Simulation summary

Crystal & Space group & Theory & net magnetic moment μ [μB per atom] & experiment \\
\hline
K$_{2}$P$_{2}$S$_{7}$V & C2/m & r2SCAN+rVV10 & 0.00 & - \\
Rh4PdPt8 & C2/m & r2SCAN & 0.52 & - \\
CuRuF7 & Imma & r2SCAN & 0.00 & - \\
Nb$_{6}$PtSn & Pm$\bar{3}$ & r2SCAN & 0.16 & - \\
Na6CrH8 & Fm-3m & r2SCAN & 0.27 & - \\
Ge$_{2}$MnSe$_{4}$ & R$\bar{3}$m & r2SCAN+rVV10 & 0.00 & - \\
La6Mg2FeCo & R3m & r2SCAN & 0.00 & - \\
F$_{7}$Fe$_{4}$O & Cm & r2SCAN+U & 0.08 & - \\
MgNi$_{2}$O$_{4}$ & I4$_{1}$/a & r2SCAN+U & 0.29 & - \\
kagome Fe3Sn2 & R-3m & r2SCAN & 1.46 & net moment = 1.26 μB/atom (roughly, at 5 K, by magnetometry, on a single crystal) \\
F$_{2}$Fe$_{2}$O & C2/c & r2SCAN+U & 0.00 & - \\
AcO$_{3}$V & Imma & r2SCAN+U & 0.00 & - \\
AgNp$_{2}$Se$_{6}$Tl$_{2}$ & P$\bar{1}$ & r2SCAN+rVV10 & 0.00 & - \\
La$_{5}$Y$_{3}$ & Pmmm & r2SCAN & 0.00 & - \\
CuF$_{2}$ & C2/m & r2SCAN+U & 0.00 & - \\
Cr$_{4}$Cu$_{3}$LaO$_{12}$ & Im$\bar{3}$ & r2SCAN+U & 0.00 & - \\
Fe$_{5}$Rh$_{3}$ & Cmmm & r2SCAN & 2.32 & - \\
F$_{5}$LiW & C2/c & r2SCAN+U & 0.00 & - \\
Au$_{2}$Rb$_{2}$Te$_{4}$U & C2/m & r2SCAN+rVV10 & 0.00 & - \\
AuCV$_{3}$ & Pm$\bar{3}$m & r2SCAN & 0.00 & - \\
Cl$_{4}$Cu$_{4}$O$_{12}$Te$_{5}$ & P4/n & r2SCAN+U & 0.00 & - \\
Bi$_{2}$MnPd$_{8}$ & Immm & r2SCAN & 0.00 & - \\
CrP2O7 & P21/c & r2SCAN+U & 0.20 & - \\
Al$_{12}$Mn$_{7}$ & P$\bar{1}$ & r2SCAN & 0.00 & - \\